First-principles data

HSE run on B2AsN (space group P-4m2) finished: theoretical energy gap = 0.65 eV
r²SCAN run on ordered Sc0.2Ga0.8N (space group #119), same cell size and shape as ScAl4N5 finished: theoretical energy gap = 2.57 eV
r²SCAN+SOC run on hexagonal lanthanum sesquioxide, [1-100] axis strained by +1.5%, remaining dimensions unchanged finished: theoretical energy gap = 4.15 eV; vs observed: unstrained La2O3 (P-3m1): band gap 5.34 eV (optical spectra)
PBEsol+DMFT run on Co7 Rh1 (space group #225), same cell size and shape as RhCu7 finished: theoretical energy gap = 0.00 eV
DD-RSH-CAM run on Bi2 Na1 O6 Sc1 (space group #146) finished: theoretical energy gap = 2.27 eV
DSH run on F3 O4 P1 Pb3 (space group #1) finished: theoretical energy gap = 6.71 eV
HSEsol run on Cs1 I2 (space group #12) finished: theoretical energy gap = 2.46 eV
GGA-PBEsol run on Au5 V1 (space group #10), +1.5% (001) biaxial strain, out-of-plane dimension fixed finished: theoretical energy gap = 0.00 eV
PBEsol+U run on Ba2 Cr1 Mg1 O6 (space group #225) finished: theoretical energy gap = 0.63 eV
mTASK run on barium trisulfide (space group #63), same cell size and shape as BaSe3 finished: theoretical energy gap = 2.84 eV; vs observed: BaS3 (P-421m): band gap 2.51 eV (nanostructure, diffuse reflectance)
HSE run on Bi2 Ca2 S1 Sr2 (space group #139), -4.5% uniaxial strain parallel to [001] finished: theoretical energy gap = 0.96 eV
HSE run on Ag1 Au3 (space group #65) finished: theoretical energy gap = 0.00 eV
HSE run on LiGaC (space group F-43m) finished: theoretical energy gap = 1.67 eV
LAK run on rock-salt TiN (space group Fm-3m), +2% biaxial strain in the (111) plane finished: theoretical energy gap = 0.00 eV; vs observed: unstrained TiN (rock-salt (B1), Fm-3m): band gap 0 eV (a metal, no gap)
GGA-PBEsol run on F6 Ga1 V1 (space group #148), biaxial ε_∥ = +0.75%, (0001) plane finished: theoretical energy gap = 0.15 eV
HISS run on indium(II) sulfide (space group #58) (remark: doubtful: the result may owe much to the strain of another method's geometry) finished: theoretical energy gap = 2.56 eV; vs observed: band gap 1.9 eV (orthorhombic)